DFT results

Compound & Space group & Case & Method & Cell volume per atom [Å³/atom] & lab value \\
\hline
anatase HfO2 & - & - & PET-OMat-S (machine-learned potential) & 14.1 & HfO2 (P21/c): volume 11.53 Å³/atom (diffraction) \\
A15 V3Ni & - & - & MACE-MPA-0 (machine-learned potential) & 12.6 & - \\
Zr2TaNbC2N2 & Pm & SL with (m, n) = (1, 1) & PET-OMat-S (machine-learned potential) & 11.8 & - \\
Cd2Zn2TeSe2S & R3m & SL with (m, n) = (2, 2) & SevenNet-l3i5+D3(BJ) (machine-learned potential) & 26.1 & - \\
HfTiZr2N4 & P-6m2 & SL with (m, n) = (2, 2) & PET-OMAD-S (machine-learned potential) & 11.0 & - \\
Sr2ZrTiO6 & P4/mmm & SL with (m, n) = (2, 2) & r2SCAN & 13.2 & - \\
In3PSb2 & P3m1 & - & PBEsol & 31.4 & - \\
wurtzite HgS & P63mc & - & PBE & 26.9 & HgS (F-43m): volume 25.05 Å³/atom (diffraction) \\